Ga (Cmce) (-1.6% uniaxial strain along [010]) was studied in MACE-MPA-0 (machine-learned potential) (remark: without LO-TO splitting), where its highest optical phonon frequency at Γ equals 198 cm⁻¹. As measured, unstrained Ga (Cmce) has a highest zone-centre phonon of 246 cm⁻¹ (Raman scattering).
alpha-quartz silicon dioxide (P3221, No. 154) (+2% uniaxial strain along [0001], other dimensions held) was studied in DFT (PBEsol) (remark: without LO-TO splitting), where its highest optical phonon frequency at Γ equals 1145 cm⁻¹. Experimentally, unstrained SiO2 (P3221) has a highest zone-centre phonon of 1157 cm⁻¹ (1.5 K, infrared reflectivity fit).
Within DFT (PBE), Cu2NI (I-4m2, No. 119) (remark: without LO-TO splitting) is found to have a highest optical phonon frequency at Γ of 680 cm⁻¹.
Ni8In2Se (P4/mmm) was studied in PET-OMat-S (machine-learned potential) (remark: without LO-TO splitting), where its highest optical phonon frequency at Γ equals 259 cm⁻¹.
ordered Ga0.5Al0.5As0.5Sb0.5 (R3m, No. 160) (-2% biaxial strain in the (0001) plane) was studied in DFT (PBE) (remark: without LO-TO splitting), where its highest optical phonon frequency at Γ equals 330 cm⁻¹.
YScN2 (P4/mmm) (+1.6% uniaxial strain along [110]) was studied in WC (remark: without LO-TO splitting), where its highest optical phonon frequency at Γ equals 525 cm⁻¹.
Within AM05, half-Heusler SnPtTh (remark: without LO-TO splitting) is found to have a highest optical phonon frequency at Γ of 144 cm⁻¹.
Ge5Si (P3m1, No. 156) was studied in PET-MAD-S 1.6 (machine-learned potential) (remark: without LO-TO splitting), where its highest optical phonon frequency at Γ equals 389 cm⁻¹.
Within r2SCAN meta-GGA, ordered Mg0.25Zn0.75S0.5Se0.5 (P3m1, No. 156) (remark: without LO-TO splitting) is found to have a highest optical phonon frequency at Γ of 381 cm⁻¹.
Within r2SCAN meta-GGA, α-lithium nitride (+2% biaxial strain in the (0001) plane) (remark: without LO-TO splitting) is found to have a highest optical phonon frequency at Γ of 689 cm⁻¹.
Ca3CTe (Pm-3m, No. 221) was studied in RPBE (remark: without LO-TO splitting), where its highest optical phonon frequency at Γ equals 317 cm⁻¹.
Pb2ZrTiO6 (P4/mmm) was studied in SevenNet-0 (machine-learned potential) (remark: without LO-TO splitting), where its highest optical phonon frequency at Γ equals 713 cm⁻¹.
Within DFT (PBE), L10 ZnPt (-1% biaxial strain in the (001) plane) (remark: without LO-TO splitting) is found to have a highest optical phonon frequency at Γ of 193 cm⁻¹.
SnCdNa2S4 (I-42m, No. 121) was studied in MACE-MPA-0 (machine-learned potential) (remark: without LO-TO splitting), where its highest optical phonon frequency at Γ equals 355 cm⁻¹.
Within PET-OMAD-S (machine-learned potential), CSi3 (R-3m, No. 166) (remark: without LO-TO splitting) is found to have a highest optical phonon frequency at Γ of 639 cm⁻¹.
Within PET-OMat-S (machine-learned potential), Au2InAs (Pmn21) (remark: without LO-TO splitting) is found to have a highest optical phonon frequency at Γ of 166 cm⁻¹.